Calculated properties

| formula | space group | system | experiment | theory | remark | computed direct band gap [eV] |
|---|---|---|---|---|---|---|
| tetragonal HgFr2F2Cl2 | No. 139 | - | - | HSE | - | 4.744 |
| tetragonal ZnMgO2 | No. 129 | (100) surface, 6.0 Å film | ZnMgO2 (alloy, P63mc): band gap 4.5 eV (film) | HSE | - | 2.390 |
| tetragonal InAuTe2 | No. 121 | (001) surface, 6.9 Å film | - | DFT-LDA | - | 1.641 |
| orthorhombic HgCdOSe | No. 29 | (100) surface, 6.7 Å film | - | HSE | - | 1.562 |
| monoclinic Rb5Cl4I | No. 12 | - | - | HSE | - | 5.004 |
| BeZn3Se4 | I-42m | (100) surface, 5.5 Å film | - | r²SCAN | - | 1.100 |
| CaAuSb | P63mc | (11-20) surface, 9.3 Å film | - | HSE | - | 0.530 |
| rhombohedral Li2KAsBr6 | No. 148 | - | - | PBEsol+D3 | - | 3.241 |
| ZnInNO | Pmc21 | - | - | HSE | - | 1.117 |
| cubic CeCs2I6 | No. 225 | - | - | HSEsol | - | 1.909 |
| monoclinic SnPbS2 | No. 14 | 2D slab, 2 layers | - | r²SCAN | - | 1.742 |
| orthorhombic Ag2BaGeS4 | No. 23 | - | - | HSE | - | 2.006 |
| ZrTiSe4 | C2/m | sheet, 2 layers | - | r²SCAN+D3(BJ) | doubtful: the gap is so narrow that the bands may be crossed or inverted | 0.160 |
| cubic AgScFr2Cl6 | No. 225 | (110) surface, 14.7 Å film | - | HSE | - | 4.779 |
| SbS2 | C2/m | sheet, 2 layers | - | HSE06+D3 | - | 2.009 |
| trirutile Bi2MgO6 | - | (001) surface, 9.8 Å film | bulk Bi2MgO6 (trirutile, P42/mnm): band gap 1.66 eV (powder, UV-Vis diffuse reflectance) | GW (G0W0 from r²SCAN) | - | 2.402 |
| RhNbO4 | P2/c | (001) surface, 12.8 Å film | - | r²SCAN+D3(BJ) | - | 0.916 |
| CdMgS2 | - | slab model of the (010) surface, about 13 Å thick | - | HSE | - | 2.277 |
| orthorhombic SbPS4 | No. 20 | - | - | DFT-LDA | - | 1.862 |
| monoclinic PbAgAsS3 | No. 14 | (001) surface, 3.6 Å film | - | HISS+SOC | - | 2.716 |
| monoclinic Sr5S4Se | No. 12 | (100) surface, 18.4 Å film | - | r²SCAN+D3(BJ)-ATM | - | 1.225 |
| trigonal IrLiCs2Br6 | No. 164 | (11-20) surface, 7.4 Å film | - | HISS | - | 4.097 |
| CsClF6 | R-3m | (11-20) surface, 8.6 Å film | - | HSE | - | 3.966 |
| SrHgO2 | R-3m | (11-20) surface, 11.5 Å film | - | HSE | - | 3.791 |
| rhombohedral BiBaO3 | - | - | - | vdW-DF2 | - | 1.337 |
| trigonal TlHgRbCl6 | No. 149 | (11-20) surface, 13.6 Å film | - | HSE | - | 3.616 |
| cubic SnCa2 | - | - | SnCa2 (Pnma): band gap 0.9 eV (298 K) | HSE | - | 1.211 |
| rhombohedral ZnMgLi2N2 | No. 160 | - | - | r²SCAN | - | 1.881 |
| Sr2CdSb2 | Cmc21 | (010) surface, 8.8 Å film | - | HSE12 | - | 1.309 |
| LiSbO3 | R-3c | (11-20) surface, 5.2 Å film | - | HISS | - | 4.130 |
| Mg2ZnO3 | Cmc21 | - | - | HSEsol | - | 4.147 |
| orthorhombic Sn2Ge3SeTe4 | No. 44 | - | - | HSE12s | - | 0.404 |